Relaxed structures from a DFT study of Mn on Ge's site in GeSi (F-43m)

They can include metastable forms and reference structures, such as a clean host or a free molecule. Learned potentials proposed many of the starting structures, and made any amorphous part.

A periodic cell (Ge26MnSi27, charge -2, net moment 5 μB), relaxed in DD-RSH-CAM:
54
Lattice="-8.3202 0 8.3202 0 8.3202 8.3202 -8.3202 8.3202 0" pbc="T T T"
Si -6.942 6.955 4.128
Si -9.714 9.725 4.145
Si -4.163 4.188 4.157
Ge -5.554 5.579 5.545
Ge -8.328 8.324 5.538
Ge -2.768 2.79 5.551
Si -6.926 4.161 6.923
Si -9.711 6.933 6.928
Si -4.135 6.951 6.935
Si -12.493 9.725 6.926
Si -6.928 9.714 6.928
Si -9.701 12.511 6.939
Ge -8.319 5.538 8.321
Ge -11.102 8.324 8.313
Ge -5.539 8.322 8.326
Ge -13.878 11.087 8.344
Ge -8.322 11.095 8.319
Mn -8.297 16.514 8.342
Ge -11.105 13.857 8.351
Si -9.716 4.161 9.715
Si -6.927 6.933 9.713
Si -12.511 6.955 9.7
Si -15.278 9.728 9.681
Si -9.712 9.714 9.713
Si -4.149 9.725 9.714
Si -12.49 12.467 9.683
Si -6.945 12.517 9.696
Si -9.769 15.225 9.755
Ge -11.093 5.578 11.088
Ge -8.313 8.322 11.103
Ge -13.889 8.377 11.071
Ge -16.615 11.086 11.082
Ge -11.102 11.095 11.11
Ge -5.558 11.112 11.083
Ge -13.86 13.847 11.101
Ge -8.36 13.863 11.098
Ge -11.108 16.62 11.107
Si -9.704 6.951 12.507
Si -12.474 9.675 12.486
Si -6.927 9.725 12.493
Si -15.278 12.469 12.47
Si -9.676 12.466 12.498
Si -12.478 15.271 12.482
Ge -11.064 8.373 13.897
Ge -13.852 11.094 13.856
Ge -8.347 11.075 13.887
Ge -11.097 13.845 13.863
Ge -16.608 13.859 13.859
Ge -13.853 16.62 13.852
Si -15.201 15.224 15.195
Si -9.663 9.699 15.3
Si -12.462 12.463 15.283
Ge -11.074 11.075 16.615
Ge -13.859 13.86 16.603

A periodic cell (Ge26MnSi27, charge -3, net moment 2 μB), relaxed in DD-RSH-CAM with forces of up to 0.13 eV/Å left:
54
Lattice="-8.3202 0 8.3202 0 8.3202 8.3202 -8.3202 8.3202 0" pbc="T T T"
Ge -2.784 5.543 2.779
Si -6.927 6.946 4.142
Si -9.687 9.707 4.14
Si -4.16 4.155 4.16
Ge -5.54 5.545 5.54
Ge -11.092 5.565 5.548
Ge -8.308 8.317 5.54
Ge -11.107 11.04 5.537
Ge -8.339 13.821 5.532
Si -6.929 4.171 6.935
Si -4.141 6.942 6.924
Si -9.704 6.966 6.936
Si -6.92 9.716 6.92
Si -9.722 12.447 6.92
Si -12.5 9.707 6.955
Mn -8.306 0.033 8.323
Ge -8.319 5.555 8.322
Ge -11.105 8.313 8.338
Ge -5.533 8.316 8.309
Ge -8.322 11.068 8.321
Ge -11.093 13.836 8.307
Ge -5.545 13.833 8.329
Ge -13.861 11.114 8.355
Si -9.71 4.171 9.707
Si -12.506 6.943 9.713
Si -6.932 6.966 9.706
Si -9.72 9.715 9.719
Si -4.141 9.713 9.686
Si -15.233 9.758 9.74
Si -12.484 12.504 9.701
Si -6.926 12.454 9.717
Si -9.687 15.151 9.699
Ge -5.54 5.566 11.095
Ge -8.33 8.316 11.103
Ge -13.866 8.363 11.095
Ge -5.539 11.048 11.103
Ge -16.614 11.117 11.099
Ge -11.094 11.112 11.098
Ge -8.31 13.829 11.108
Ge -11.052 16.634 11.052
Si -9.716 6.943 12.493
Si -12.476 9.717 12.482
Si -6.956 9.708 12.499
Si -15.259 12.499 12.464
Si -9.694 12.496 12.495
Si -12.478 15.301 12.483
Ge -11.091 8.358 13.869
Ge -13.86 11.111 13.865
Ge -8.348 11.112 13.871
Ge -13.91 16.632 13.912
Si -9.722 9.748 15.23
Si -12.471 12.502 15.261
Si -15.279 15.14 15.254
Ge -11.094 11.112 16.609

A periodic cell (Ge26MnSi27, charge -3, net moment 4 μB), relaxed in DD-RSH-CAM:
54
Lattice="-8.3202 0 8.3202 0 8.3202 8.3202 -8.3202 8.3202 0" pbc="T T T"
Si -6.933 6.949 4.134
Si -4.161 4.173 4.16
Si -9.703 9.717 4.15
Ge -5.549 5.555 5.545
Ge -8.314 8.31 5.542
Ge -11.086 11.092 5.553
Si -6.928 4.16 6.929
Si -9.704 6.944 6.938
Si -4.135 6.945 6.929
Si -12.491 9.718 6.936
Si -6.926 9.719 6.928
Si -9.702 12.503 6.939
Ge -8.32 5.53 8.322
Ge -11.102 8.311 8.326
Ge -5.537 8.311 8.316
Ge -8.321 11.081 8.319
Ge -11.095 13.856 8.349
Mn -8.306 16.59 8.331
Ge -13.867 11.088 8.352
Si -9.712 4.159 9.712
Si -12.508 6.947 9.708
Si -6.935 6.944 9.704
Si -15.253 9.736 9.707
Si -9.714 9.72 9.714
Si -4.148 9.719 9.706
Si -12.487 12.486 9.685
Si -6.943 12.507 9.699
Si -9.742 15.239 9.736
Ge -11.095 5.554 11.091
Ge -8.325 8.309 11.1
Ge -13.876 8.363 11.085
Ge -16.61 11.087 11.094
Ge -11.102 11.096 11.107
Ge -5.557 11.095 11.085
Ge -13.867 13.855 11.092
Ge -8.353 13.862 11.093
Ge -11.102 16.612 11.104
Si -9.711 6.946 12.504
Si -12.477 9.695 12.484
Si -6.937 9.717 12.492
Si -15.276 12.487 12.471
Si -9.68 12.484 12.493
Si -12.479 15.268 12.482
Ge -11.081 8.359 13.879
Ge -13.856 11.096 13.857
Ge -8.352 11.082 13.875
Ge -16.613 13.855 13.864
Ge -11.091 13.854 13.87
Ge -13.857 16.612 13.857
Si -15.224 15.237 15.215
Si -9.696 9.717 15.265
Si -12.468 12.482 15.279
Ge -11.086 11.082 16.607
Ge -13.868 13.859 16.606

A periodic cell (Ge26MnSi27, charge -2, net moment 3 μB), relaxed in DD-RSH-CAM with forces of up to 0.17 eV/Å left:
54
Lattice="-8.3202 0 8.3202 0 8.3202 8.3202 -8.3202 8.3202 0" pbc="T T T"
Ge -2.778 5.553 2.773
Si -6.923 6.954 4.139
Si -9.686 9.717 4.144
Si -4.161 4.169 4.16
Ge -11.093 5.554 5.547
Ge -5.545 5.553 5.543
Ge -8.312 8.31 5.54
Ge -11.103 11.064 5.538
Ge -8.334 13.836 5.532
Si -6.93 4.165 6.929
Si -9.703 6.948 6.938
Si -4.139 6.953 6.919
Si -6.923 9.716 6.924
Si -9.714 12.461 6.925
Si -12.499 9.716 6.953
Ge -8.319 5.537 8.321
Mn -16.628 8.342 8.331
Ge -11.102 8.31 8.328
Ge -5.537 8.309 8.313
Ge -8.321 11.07 8.32
Ge -11.105 13.837 8.306
Ge -5.535 13.839 8.328
Ge -13.862 11.112 8.352
Si -9.71 4.166 9.711
Si -6.936 6.949 9.704
Si -12.504 6.954 9.718
Si -9.716 9.715 9.716
Si -4.142 9.717 9.688
Si -15.231 9.758 9.734
Si -12.485 12.497 9.701
Si -6.93 12.466 9.712
Si -9.708 15.145 9.706
Ge -5.543 5.556 11.096
Ge -8.327 8.309 11.102
Ge -13.869 8.367 11.093
Ge -16.609 11.113 11.1
Ge -11.101 11.101 11.105
Ge -5.54 11.067 11.1
Ge -8.312 13.838 11.108
Ge -11.053 16.633 11.056
Si -9.721 6.952 12.499
Si -12.477 9.704 12.483
Si -6.953 9.718 12.497
Si -15.26 12.497 12.475
Si -9.697 12.494 12.491
Si -12.478 15.284 12.482
Ge -11.089 8.366 13.87
Ge -13.856 11.101 13.859
Ge -8.353 11.105 13.868
Ge -13.906 16.633 13.905
Si -9.72 9.741 15.237
Si -15.258 15.145 15.249
Si -12.47 12.494 15.263
Ge -11.092 11.104 16.608

A periodic cell (Ge26MnSi27, charge -2, net moment 5 μB), relaxed in DD-RSH-CAM:
54
Lattice="-8.3202 0 8.3202 0 8.3202 8.3202 -8.3202 8.3202 0" pbc="T T T"
Si -6.935 6.946 4.13
Si -9.708 9.718 4.148
Si -4.162 4.174 4.159
Ge -5.552 5.563 5.547
Ge -8.32 8.319 5.538
Ge -11.088 11.1 5.552
Si -6.928 4.152 6.927
Si -9.707 6.936 6.934
Si -4.134 6.942 6.931
Si -12.492 9.718 6.931
Si -6.926 9.711 6.928
Si -9.701 12.504 6.939
Ge -8.319 5.536 8.321
Ge -11.103 8.319 8.32
Ge -5.536 8.318 8.32
Ge -8.32 11.089 8.32
Mn -8.307 16.572 8.333
Ge -13.869 11.091 8.351
Ge -11.094 13.862 8.352
Si -9.713 4.153 9.713
Si -12.509 6.945 9.706
Si -6.932 6.936 9.708
Si -15.261 9.731 9.698
Si -9.713 9.711 9.714
Si -4.148 9.718 9.71
Si -12.483 12.477 9.685
Si -6.941 12.508 9.699
Si -9.755 15.245 9.747
Ge -11.093 5.563 11.089
Ge -8.32 8.318 11.104
Ge -13.882 8.371 11.079
Ge -16.609 11.09 11.092
Ge -11.101 11.096 11.107
Ge -5.556 11.101 11.085
Ge -13.866 13.851 11.094
Ge -8.357 13.867 11.091
Ge -11.11 16.616 11.113
Si -9.709 6.943 12.506
Si -12.477 9.683 12.484
Si -6.931 9.718 12.492
Si -15.276 12.478 12.477
Si -9.679 12.476 12.488
Si -12.479 15.26 12.482
Ge -13.849 16.616 13.849
Ge -11.075 8.368 13.886
Ge -13.855 11.096 13.858
Ge -8.353 11.083 13.876
Ge -11.092 13.849 13.869
Ge -16.608 13.864 13.867
Si -15.212 15.244 15.207
Si -9.688 9.713 15.274
Si -12.472 12.474 15.28
Ge -11.085 11.084 16.608
Ge -13.868 13.865 16.604
